Computed values

[DFT (r2SCAN)] Ba2O2F2 [C2/m]: r2SCAN E_g w/o SOC = 3.45 eV
[DFT (r2SCAN)] half-Heusler ScPdBi [F-43m]: r2SCAN E_g w/o SOC = 0.25 eV
[DFT (r2SCAN)] ZrCs2I2Br4 [I4/mmm]: r2SCAN E_g w/o SOC = 2.48 eV
[DFT (r2SCAN)] Sn2IF3 [C2221]: r2SCAN E_g w/o SOC = 2.85 eV
[DFT (r2SCAN)] PbCd2Cl6 (lead cadmium chloride) [P-31m]: r2SCAN E_g w/o SOC = 3.93 eV
[DFT (r2SCAN)] C2H18MgN2O12S2 [P-1]: r2SCAN E_g w/o SOC = 6.32 eV
[DFT (r2SCAN)] Ba2AgScO4 [P4/mmm]: r2SCAN E_g w/o SOC = 2.33 eV
[DFT (r2SCAN)] VOF3 [P1]: r2SCAN E_g w/o SOC = 3.39 eV
[DFT (r2SCAN)] C13H12Br2N2OZn [P-1]: r2SCAN E_g w/o SOC = 2.51 eV
[DFT (r2SCAN)] Cs3RbZn2Cl8 (cesium rubidium zinc chloride) [P-3m1]: r2SCAN E_g w/o SOC = 5.34 eV
[DFT (r2SCAN)] KMoO3(IO3) [P21/c]: r2SCAN E_g w/o SOC = 3.38 eV
[DFT (r2SCAN)] LaF3 (lanthanum fluoride) [Pnma]: r2SCAN E_g w/o SOC = 7.21 eV; vs expt.: LaF3 (P-3c1): band gap 9.7 eV
[DFT (r2SCAN)] CsBe2(BO3)F2 [R32]: r2SCAN E_g w/o SOC = 6.67 eV; vs expt.: optical gap 8.23 eV (UV absorption edge)
[DFT (r2SCAN)] C10H14Cu2I2N4Se2 [P21/c]: r2SCAN E_g w/o SOC = 2.59 eV
[DFT (r2SCAN)] CdUO4 [Cmmm]: r2SCAN E_g w/o SOC = 2.20 eV
[DFT (r2SCAN)] TlIn2AlF6 (thallium indium aluminum fluoride) [P-1]: r2SCAN E_g w/o SOC = 2.42 eV
[DFT (r2SCAN)] C7H7AgO3S [P21/c]: r2SCAN E_g w/o SOC = 3.42 eV
[DFT (r2SCAN)] Pb4(CO3)Cl6·H2O [P21/m]: r2SCAN E_g w/o SOC = 3.98 eV
[DFT (r2SCAN)] AlCa2O3Cl [P4/nmm]: r2SCAN E_g w/o SOC = 4.48 eV
[DFT (r2SCAN)] Rb2PtF4 (rubidium platinum fluoride) [P4/mmm]: r2SCAN E_g w/o SOC = 2.67 eV
[DFT (r2SCAN)] Na2ScBr5 (sodium scandium bromide) [Cmcm]: r2SCAN E_g w/o SOC = 3.18 eV
[DFT (r2SCAN)] C11H8Cl2N2OZn [C2/c]: r2SCAN E_g w/o SOC = 3.01 eV
[DFT (r2SCAN)] C12H11FO4S [P-1]: r2SCAN E_g w/o SOC = 3.60 eV
[DFT (r2SCAN)] Li5NCl2 [R-3m]: r2SCAN E_g w/o SOC = 2.56 eV
[DFT (r2SCAN)] YCsGeS3 [P21/m]: r2SCAN E_g w/o SOC = 1.39 eV
[DFT (r2SCAN)] AgBiIn4S8 (silver bismuth indium sulfide) [R3m]: r2SCAN E_g w/o SOC = 0.36 eV
[DFT (r2SCAN)] C12H13N5O2S [P-1]: r2SCAN E_g w/o SOC = 3.19 eV
[DFT (r2SCAN)] ScHBr2 [P63/mmc]: r2SCAN E_g w/o SOC = 2.86 eV
[DFT (r2SCAN)] LaPSe [Pnma]: r2SCAN E_g w/o SOC = 0.72 eV
[DFT (r2SCAN)] Rb5OIBr2 [Immm]: r2SCAN E_g w/o SOC = 1.30 eV
[DFT (r2SCAN)] BaSc2Te4 (barium scandium telluride) [Cmcm]: r2SCAN E_g w/o SOC = 0.41 eV
[DFT (r2SCAN)] AgSr2O2Cl [R-3m]: r2SCAN E_g w/o SOC = 3.28 eV